The (110) surface plane of tetragonal AgInSn2 [P4/mmm] (4.7 Å slab) was studied in MACE-MPA-0 (machine-learned potential), where its γ_surf equals 0.41 J/m². trigonal ZrTa3W8 [P3m1] was studied in HISS, where its volume equals 17.5 Å3/atom. The (100) surface plane of tetragonal LiMgBN2 [I-4m2] (7.6 Å slab) was studied in revTPSS, where its ionisation energy equals 4.74 eV. The As_Te defect (4-fold site) in monoclinic CsAlTe2 [C2] (site fraction 1/16) was studied in PBEsol, where its unit cell dimension a equals 13.66 Å, its unit-cell edge length b equals 8.027 Å, its c-axis length equals 6.628 Å, its average bond length at the dopant site (2 nearest neighbors) equals 2.445 Å and its ΔV/V (per-atom volumes) equals -1.185 %. nine-layer rhombohedral BaRuO3 was studied in TM, where its average DOS within approximately ±0.4 eV of the Fermi level equals 0.606 states/eV per atom. The Cu_Co defect in tetragonal TiVMoCo [P4mm] (site fraction 1/8) was studied in r²SCAN+rVV10, where its average DOS within approximately ±0.4 eV of the Fermi level equals 0.898 states/eV per atom. Within r2SCAN, trigonal VMoC [P3m1] is found to have a computed energy gap of 0.00 eV. In the lab, VMoC (hexagonal) shows a band gap of 0 eV (a metal, no gap). Zn substituting for As in UAs [Fm-3m] (1 in 16) was studied in PBEsol, where its unit cell dimension a equals 5.686 Å, its average bond length at the dopant site (6 nearest neighbors) equals 2.874 Å and its ΔV/V (per-atom volumes) equals -0.034 %. orthorhombic BaSrCu6O8 [Immm] was studied in MACE-MPA-0 (machine-learned potential), where its volume equals 14.8 Å3/atom. Within r2SCAN, tetragonal TaMoN [P4/nmm] is found to have an E_form of -0.89 eV/atom. Within r²SCAN+SOC, the (11-20) surface plane of hexagonal Nb4B2SnGe [P-6m2] (6.5 Å slab) is found to have an E_vac − E_F of 4.04 eV. The (010) surface of Bi2Te2Se [P21/m] (4.3 Å film) was studied in HSE12s, where its computed lowest direct bandgap equals 1.087 eV. In the lab, bulk Bi2Te2Se (kawazulite, rhombohedral tetradymite-type, R-3m) shows a band gap of 0.3 eV (single crystal, 295 K, infrared reflectance with Kramers-Kronig analysis). Within HSEsol, the Ga_Ge defect in cubic Ti3Ge [Pm-3n] (site fraction 1/8) is found to have an average DOS within approximately ±0.4 eV of the Fermi level of 0.994 states/eV per atom. Within PBEsol, tetragonal HfTe4 [P4/mcc] is found to have a computed energy gap of 0.00 eV. tetragonal Zr5BN4 [I4/m] was studied in SCAN, where its computed energy gap equals 0.00 eV. Within PBEsol, the (110) surface plane of tetragonal Nb2MoZn [P4/mmm] (6.9 Å slab) is found to have a γ_surf of 2.42 J/m². Within HSE06, the N_O defect in rhombohedral BaB2GeO6 [R-3] (site fraction 1/24) is found to have a computed width of the largest electronic gap close to E_F of 3.380 eV, a computed energy gap between occupied and unoccupied states of 3.380 eV, a total spin moment m_s of the cell of 1 μ_B and a max. atomic spin moment m_s of 0.508 μ_B. Within PBEsol, the (10-10) surface plane of trigonal Co3AuSn2 [P-3m1] (3.7 Å slab) is found to have a magnetization M of 0.78 Bohr magnetons per atom. Within HSE06, the (100) surface plane of orthorhombic SrAg5Se4 [Immm] (8.4 Å slab) is found to have a computed lowest direct bandgap of 1.227 eV. A nanosheet of monoclinic TlHCl2 [P2_1/m] (2 ML) was studied in HSE06, where its electron affinity equals 3.13 eV. orthorhombic Fe3Co3Ni2 [Fmmm] was studied in AM05, where its average DOS within approximately ±0.4 eV of the Fermi level equals 1.093 states/eV per atom, its spin polarisation of the electronic states near the Fermi level equals -31.60 % and its max. atomic spin moment m_s equals 2.553 μ_B. orthorhombic Ca2Ni4AlGa3 [C222] was studied in HSE06, where its average DOS within approximately ±0.4 eV of the Fermi level equals 0.389 states/eV per atom. monoclinic Cs2Cu2Cd2Se3S [Cm] was studied in r2SCAN, where its volume equals 29.4 Å3/atom. A (10-10) film of Ti6CuTe2 (about 12 Å thick (on the ordered crystal's own axes), with V for the outermost Ti) was studied in r2SCAN, where its magnetization M equals 0.40 Bohr magnetons per atom. The Au_Zn defect in rhombohedral ZnPbF6 [R-3] (site fraction 1/4) was studied in DD-PBE0 (remark: doubtful), where its computed width of the largest electronic gap close to E_F equals 3.640 eV. B substituting for O (site 1 of 3) in gamma-Ti3O5 [C2/c] (1 in 20) was studied in HSE06 (remark: doubtful: the cell isn't fully relaxed), where its average DOS within approximately ±0.4 eV of the Fermi level equals 0.144 states/eV per atom. Within HSE06, triclinic MgCd3AsSe2I [P1] is found to have an E_form of -0.71 eV/atom. The (010) surface of NbVO5 [P21/m] (9.2 Å film) was studied in HSE06, where its computed energy gap equals 3.12 eV. The (010) surface plane of orthorhombic KNaC2 [Pnma] (13.6 Å slab) was studied in PBEsol, where its γ_surf equals 0.45 J/m². Within PBEsol, tetragonal CoPtNi2Al2 [P4mm] is found to have a magnetization M of 0.24 Bohr magnetons per atom. Within LDA, the Vac_S^0 defect in trigonal SnGe2STe2 [P3m1] (24-site supercell) is found to have a computed energy gap between occupied and unoccupied states of 0.000 eV. Within HSE06, the (100) surface plane of orthorhombic Cd4ZnS5 [Imm2] (8.1 Å slab) is found to have an electron affinity of 3.84 eV.